Computed values

RbAlBiH (space group P3m1, no. 156) was studied in HSEsol, where its V/N equals 27.3 Å³ per atom.
In3PtAu2 (space group P4/mmm, no. 123) was studied in LDA, where its V/N equals 18.6 Å³ per atom.
Within HSE06, 8H-silicon carbide (space group P63mc, no. 186) (ε_biax = -1.6% in the (11-20) plane) is found to have a V/N of 10.0 Å³ per atom. As measured, unstrained SiC (8-layer polytype, P63mc) has a volume of 10.34 Å³/atom (diffraction).
Within LDA, C30H20 (space group P-1, no. 2) (2 GPa) is found to have a V/N of 8.2 Å³ per atom.
chalcopyrite AIS was studied in PBEsol, where its V/N equals 23.9 Å³ per atom. When AgInS2 (I-42d) is measured, the volume is 24.16 Å³/atom (diffraction).
Within PBEsol, TiScBr6 (space group R-3, no. 148) is found to have a V/N of 26.9 Å³ per atom.
ZrCo6Si6 (space group P6/mmm, no. 191) was studied in r2SCAN, where its V/N equals 11.8 Å³ per atom.
Within PBEsol, CoCuAl5 (space group R3m, no. 160) is found to have a V/N of 14.2 Å³ per atom.
Nb2WMo (space group Fm-3m) was studied in SevenNet-l3i5 (machine-learned potential), where its V/N equals 17.1 Å³ per atom.
Ga4Al2P3As3 (space group Pm) was studied in GFN1-xTB (tight binding), where its V/N equals 22.6 Å³ per atom.
Within r2SCAN, FeNiCo16 (space group C2/m, no. 12) is found to have a V/N of 10.9 Å³ per atom.
Al6Se5S (space group P3m1, no. 156) (ε_biax = -1.5% in the (0001) plane) was studied in r2SCAN+D3(BJ), where its V/N equals 23.8 Å³ per atom.
Ba2In5Al3 (space group P-4m2, no. 115) (ε_biax = +1.5% in the (001) plane) was studied in PBEsol, where its V/N equals 27.1 Å³ per atom.
Within PBEsol, RbBeAs (space group P63/mmc, no. 194) is found to have a V/N of 23.9 Å³ per atom.
CoSi4O10 (space group P4/ncc, no. 130) was studied in PET-OMat-S+D3(BJ) (machine-learned potential), where its V/N equals 13.3 Å³ per atom.
Within PBEsol, TaWIr6 (space group P-6m2) is found to have a V/N of 14.5 Å³ per atom.